Simulation summary

Task: estimate the vdW-DF-cx result for HfSnPt2Se8 (space group P2/m) (+2.4% uniaxial strain along [100]).
Answer: V/N 23.6 Å³ per atom

Task: estimate the r²SCAN result for LaY3GePTe2 (space group Pm).
Answer: average distance d_avg from La to the 6 nearest atoms 3.105 Å and average distance d_avg from Y to the 6 nearest atoms 3.027 Å

Q: What does BEEF-vdW give for Al2S2Se (space group Imm2)?
A: The electron effective mass is 0.43 m_0.

Q: What does r²SCAN give for CoPt3 (space group C2/m) ((001)-plane biaxial strain: +2.4%)?
A: The computed bandgap energy is 0.00 eV.

Q: What does PET-OMat-S (machine-learned potential) give for InHgBi2Sb2 (space group Pm)?
A: The lowest zone-center optical phonon frequency (negative if imaginary) is 29.91 cm^-1.

Q: What does HSE give for EuB2 (space group I4/mmm) (remark: not the ground state)?
A: The V/N is 17.2 Å³ per atom.

Q: What does vdW-DF2 give for InNi2Ga (space group P4/mmm)?
A: The V/N is 15.5 Å³ per atom.

Task: estimate the HSE result for MgTe (space group R3m) (+1% biaxial strain in the (0001) plane, other dimensions held).
Answer: computed minimum direct energy gap 3.136 eV
In experiments on unstrained MgTe (F-43m), the band gap is 3.5 eV (quoted in the Experimental column of Table 1).

Q: What does PET-OMat-S (machine-learned potential) give for 4H-ZnS (space group P63mc) (+2.4% uniaxial strain along [11-20])?
A: The energy relative to the unstrained structure is 3.332 meV/atom and the σ (uniaxial, tension positive) is 2.157 GPa.

Q: What does HSE give for KMg4Sb3 (space group R-3m)?
A: The lowest zone-center optical phonon frequency (negative if imaginary) is 48.96 cm^-1.

Task: estimate the RPA@r²SCAN result for TiRuAl2 (space group P4/mmm).
Answer: E_form -0.51 eV per atom

Q: What does B3LYP give for Cs2Pb2BrCl5 (space group Cm)?
A: The computed bandgap energy is 4.51 eV.